Simulation summary

[HISS] beta-tungsten oxide (W10O29), +3.6% shear strain between [001] and [010]: calculated VBM–CBM gap = 0.0 eV
[r²SCAN+rVV10] intermetallic HfPd2Al (P63/mmc): calculated VBM–CBM gap = 0.0 eV [lab value: HfPd2Al (L2_1, Fm-3m): band gap 0 eV (a metal, no gap)]
[LDA] CaTiGe2O7 (C2), +1% biaxial strain in the (001) plane: calculated VBM–CBM gap = 3.1 eV
[WC] CuAu-type CuGaTe2: calculated VBM–CBM gap = 0.0 eV [lab value: CuGaTe2 (I-42d): band gap 1.24 eV (at about 300 K)]
[HSE06] anatase TiO2: calculated VBM–CBM gap = 3.7 eV [lab value: band gap 3.2 eV (anatase)]
[HSE06+D3] Sb4O2S2TeSe (P-1), P-1 order with 67% unlike pairs (remark: doubtful: the cells may differ in a second way, such as a distortion that only some of them made, so their differences needn't come from the stated change): calculated VBM–CBM gap = 1.3 eV
[HSE12+SOC] vanadium tantalum silicide V2Ta3Si4 (P21/c): calculated VBM–CBM gap = 0.0 eV
[HSE06] copper cadmium tin sulfide Cu2CdSnS4 (Aem2): calculated VBM–CBM gap = 0.0 eV [lab value: Cu2CdSnS4 (I-42m): band gap 1.37 eV]